Simulation summary

compound; space group; system; method; remark; result; expt.
VBi2SbO8; I-4; at a pressure of 5 GPa; DFT-HSE06; -; volume per atom 13 Å³/atom; -
InAlWO6; P-31c; +1% biaxial strain in the (0001) plane; DFT-r2SCAN; -; "lowest optical phonon frequency at Γ (imaginary shown as negative) 103.8 cm^-1; direction-averaged optical dielectric constant 4.638; long-wavelength refractive index n_∞ averaged over polarisation directions 2.154; birefringence Δn (n_e − n_o) -0.124"; -
intermetallic Ag2ZnGa; Cmmm; -; BEEF-vdW; -; lowest optical phonon frequency at Γ (imaginary shown as negative) -30.00 cm^-1; -
lithium iridium bismuth oxide LiIrBi2O6; R3; -; MACE-MPA-0 (machine-learned potential); -; "elastic stiffness constant C44 27.61 GPa; Poisson's ratio from the Hill-averaged bulk and shear moduli 0.219; speed of sound (longitudinal, polycrystalline) 2.901 km s⁻¹; S-wave velocity of the polycrystalline material 1.740 km s⁻¹; Θ_D (elastic) 242.2 K"; -
GeF4; I-43m; -; vdW-DF3-opt1; -; volume per atom 15 Å³/atom; volume = 16.50 Å³/atom (diffraction)
In7AlP8; F-43m; -; SCAN; doubtful: it includes the strain energy of another functional's geometry; formation enthalpy -0.4 eV per atom; -
strontium palladium iridium germanide SrPdIrGe2; I-4m2; -; DFT-HSE06; -; volume per atom 19 Å³/atom; -
zinc scandium indium nitride ZnSc2InN; P4/mmm; -; rev-vdW-DF2; -; density of states N(E) averaged over approximately E_F ± 0.2 eV 0.372 states/eV per atom; -
Si2N2O; Cmc21; +2.25% shear strain between [001] and [100]; DFT-r2SCAN; -; "average nearest-neighbor distance 1.663 angstrom; shortest center-to-vertex distance in the Si coordination polyhedron 1.624 angstrom; largest Si–ligand distance in the first coordination shell 1.731 angstrom"; -
iridium carbide IrC2; Immm; at the lattice parameters of IrB2; DFT-r2SCAN; -; "average nearest-neighbor distance 1.673 angstrom; mean distance d_avg of the 7 nearest atoms from the C site 2.210 angstrom"; -
hexagonal HfB2; -; (10-10) biaxial strain, ε = +0.75%; DFT-HSE06; -; calculated band gap 0.0 eV; unstrained HfB2 (P6/mmm): band gap = 0 eV (a metal, no gap)
BaBi2ZrO6; R-3; -; DFT-PBEsol; -; volume per atom 17 Å³/atom; -